* U₃O₈ (uranium oxide) (space group No. 189): PBEsol (remark: doubtful) calculated electronic band gap 0.00 eV; vs lab value: U3O8 (Amm2): band gap 1.89 eV (film, UV-vis spectroscopy)
* LiAgC2 (space group P-6m2), (11-20) surface, 7.5 Å film: HISS calculated electronic band gap 2.36 eV
* Rb₂RuI₆ (rubidium ruthenium iodide) (space group No. 225), (111) slab, 6.4 Å film: HISS calculated electronic band gap 1.80 eV
* Ta₄Rh₅ intermetallic (space group No. 139), (100) slab, 12.6 Å film: HSE06 calculated electronic band gap 0.00 eV
* ordered Hf₀.₅Ti₀.₅Si₂(110) (space group No. 51), 7.6 Å film: r²SCAN+SOC calculated electronic band gap 0.00 eV
* Pb3SSe2 (space group C2/c), (010) surface, 6.4 Å film: HSE06 calculated electronic band gap 0.00 eV
* Ta₄Pt₅Zn intermetallic (space group No. 123), (101) slab, 5.6 Å film: PBEsol calculated electronic band gap 0.00 eV
* WSTe(001) (space group No. 216), 5.1 Å film: HSE12s (remark: doubtful) calculated electronic band gap 0.46 eV